r2SCAN gives orthorhombic NbBe2N3 in #60 a volume per atom of 9.6 Å³/atom.
r²SCAN+rVV10 gives rhombohedral Pt2RbS3 in #166 an energy liberated on incorporation of O2 of 4.79 eV per molecule and an O2 uptake by weight in the first reaction step of 5.6 %.
r2SCAN predicts that monoclinic Sc3LaS6 in #12 has a magnetic moment per atom of 0.00 μ_B/atom.
r²SCAN+U gives orthorhombic IrLiF4 in #18 a magnetic moment per atom of 0.00 μ_B/atom.
r²SCAN, harmonic predicts that hexagonal TlNaS2 in #194 (element: Na) has a r2SCAN frequency of the lowest optical mode at Γ (negative values denote imaginary frequencies) of 24 cm⁻¹, a r2SCAN wavenumber of the highest optical mode at Γ excluding the non-analytical term of 273 cm⁻¹, a softest cell-doubling zone-boundary phonon in r2SCAN (imaginary frequencies given as negative) of 16 cm⁻¹, a largest imaginary phonon frequency (r2SCAN, given as negative, 0 if none) of 0 cm⁻¹, a r²SCAN maximum phonon frequency ω_max of 273 cm⁻¹ and an average phonon frequency (r2SCAN) of 146 cm⁻¹.
r2SCAN gives triclinic Cu5F14 in #2 a ρ_calc of 4.39 g cm⁻³, an energy above the lowest-energy combination of other phases of 3 meV per atom and a cohesive energy of 3.36 eV per atom.
HSE06+D3 predicts that orthorhombic AuLiS in #63 has a volume per atom of 18.2 Å³/atom. As measured, AuLiS (Fddd) has a volume of 18.69 Å³/atom (153 K, diffraction).
r2SCAN predicts that orthorhombic TiYB4 in #65 has a volume per atom of 10.6 Å³/atom.